Na2O4Te (space group P21/c, no. 14) by the Bethe-Salpeter equation (on r2SCAN's bands) → BSE binding energy of the lowest singlet exciton 1.215 eV, singlet–triplet energy gap ΔEST 239.2 meV, f_osc (first bright exciton, optimal polarization) 2.2 per nm³, total oscillator strength density of the lowest-lying bright exciton 0.73 per nm³, E(first non-dark singlet) − E(S1) 98 meV, energy separation from S1 to the first bright excitonic state 800 meV
GaPaZn (space group P63/mmc, no. 194) by r2SCAN → volume 19.6 A^3/atom
As2Ni7Sb (space group I4/mmm, no. 139), element: Sb by PBEsol, harmonic → DFT-PBEsol per-axis ⟨u²⟩^(1/2) of Sb at T = 298 K 0.0719 angstrom
PbVO3 (space group P4mm) by r2SCAN+U → crystal density 7.42 g cm⁻³, decomposition energy (negative if stable) 15 meV/atom
LaNbSi3 (space group I4mm) by PBEsol with the coupling to phonons → Sommerfeld coefficient 11.67 mJ/(mol K²)
monoclinic CaO6Sr2W by r2SCAN → volume 13.8 A^3/atom [measured: volume 13.84 Å³/atom (293 K, diffraction)]
BiNbTi2 (space group P4/mmm, no. 123) by r2SCAN, from the optical spectrum → plasma frequency of the conduction electrons 3.83 eV
Ti4NiC2 (space group Cmcm) by r2SCAN → second-largest principal plasma energy ħω_p as a fraction of the largest 0.51, total solar absorptance of a smooth, flat surface 46 %, light transmittance τv of a layer of thickness 10 nm under daylight illumination 29 %, quasi-static Q_LSPR (−ε1/ε2) at 633 nm 0.00, reflectance R at λ = 633 nm 45 %, reflectance difference between polarizations at 633 nm 1 points